When RbTbCdTe3 (#63) is calculated with r2SCAN0 (remark: not the ground state), the largest local spin magnetic moment μ_spin is 5.894 Bohr magnetons.
When La3CrAlS7 (P63) is calculated with r2SCAN meta-GGA, the largest local spin magnetic moment μ_spin is 3.549 Bohr magnetons.
When a thin (010)-oriented layer of chromium(III) oxide (Cr2O3) (~8 Å thick, outermost Cr replaced by Al) is calculated with HSE06 hybrid DFT, the largest local spin magnetic moment μ_spin is 2.861 Bohr magnetons.
When Co3NiO8 (#166) is calculated with HSE06 hybrid DFT, the largest local spin magnetic moment μ_spin is 1.067 Bohr magnetons.
We ran r2SCAN meta-GGA on MnCr2Se4 (#2) and found that its largest local spin magnetic moment μ_spin is 4.075 Bohr magnetons.
When MnCd15As32 (#23) is calculated with DFT (PBEsol), the largest local spin magnetic moment μ_spin is 4.188 Bohr magnetons.
When perovskite gadolinium chromite is calculated with DFT (PBEsol) (remark: not the ground state), the largest local spin magnetic moment μ_spin is 6.877 Bohr magnetons.
We ran r2SCAN meta-GGA on perovskite KVF3 (Pm-3m) (remark: not the ground state) and found that its largest local spin magnetic moment μ_spin is 2.417 Bohr magnetons.
We ran HSE12 on MnCu4In(10-10) (#186) (film 8.4 angstroms in thickness) (remark: doubtful: the result may have an error that comes from the set-up or the analysis) and found that its largest local spin magnetic moment μ_spin is 4.529 Bohr magnetons.
We ran r2SCAN+D3(BJ)-ATM on a Zn dopant on an In site (Zn_In) in InGa5S6 (#156) (on 1 of 4 sublattice sites) and found that its largest local spin magnetic moment μ_spin is 0.089 Bohr magnetons.
When Fe2TlSe2(100) (#139) (film 3.6 angstroms in thickness) is calculated with HSE06 hybrid DFT, the largest local spin magnetic moment μ_spin is 3.211 Bohr magnetons.
We ran r2SCAN+D3(BJ)-ATM on Cs4RuO4 (#87) (remark: not the ground state) and found that its largest local spin magnetic moment μ_spin is 1.149 Bohr magnetons.
We ran r2SCAN meta-GGA on VAlF5(001) (#71) (film 11.3 angstroms in thickness) and found that its largest local spin magnetic moment μ_spin is 2.401 Bohr magnetons.
When a neutral Ta-on-Mo antisite defect (Ta_Mo) (site 2 of 2) in VMo2TaS8 (#156) (36-atom supercell) is calculated with rVV10, the largest local spin magnetic moment μ_spin is 0.831 Bohr magnetons.
We ran WC on CaNi2P2O8 (#148) and found that its largest local spin magnetic moment μ_spin is 1.592 Bohr magnetons.
We ran r2SCAN+rVV10 on Nb substituting for Si in β-Si3N4 (P63/m) (4.17% Nb) (remark: doubtful: differences from other cells or methods may come from unequal k-meshes, smearings or other settings) and found that its largest local spin magnetic moment μ_spin is 0.456 Bohr magnetons.
When W substituting for Mg in orthorhombic MgGeN2 (Pna21) (1 in 8) is calculated with HSE06 hybrid DFT (remark: doubtful: two programs disagree under PBEsol), the largest local spin magnetic moment μ_spin is 0.888 Bohr magnetons.
We ran HLE16 on PtNi3O6 (R3) and found that its largest local spin magnetic moment μ_spin is 1.392 Bohr magnetons.
When a neutral F vacancy in AgNiSO4F (P-1) (32-atom cell) is calculated with DFT (PBEsol) (remark: doubtful), the largest local spin magnetic moment μ_spin is 1.585 Bohr magnetons.
When InCrBF6 (P1) is calculated with HSE06 hybrid DFT, the largest local spin magnetic moment μ_spin is 3.672 Bohr magnetons and the median of the optical transition energies is 9.714 eV.
We ran HSE06 hybrid DFT on a neutral O interstitial in CoPd6Zn (P4/mmm) (32-atom cell) and found that its largest local spin magnetic moment μ_spin is 2.585 Bohr magnetons.
Experiment gives LiCrO2 (R-3m) an ordered moment of 2.68 μB (for Cr, give or take 0.13). We ran mBJ on layered lithium chromium oxide (remark: not the ground state) and found that its largest local spin magnetic moment μ_spin is 2.723 Bohr magnetons.
When Nb substituting for Si in Si2N2O (Cmc21) (1 in 16) is calculated with HSE06 hybrid DFT (remark: doubtful: two programs disagree under PBEsol), the largest local spin magnetic moment μ_spin is 0.483 Bohr magnetons.
When DyAl3B4O12 (R32) is calculated with DFT (PBEsol), the largest local spin magnetic moment μ_spin is 4.844 Bohr magnetons.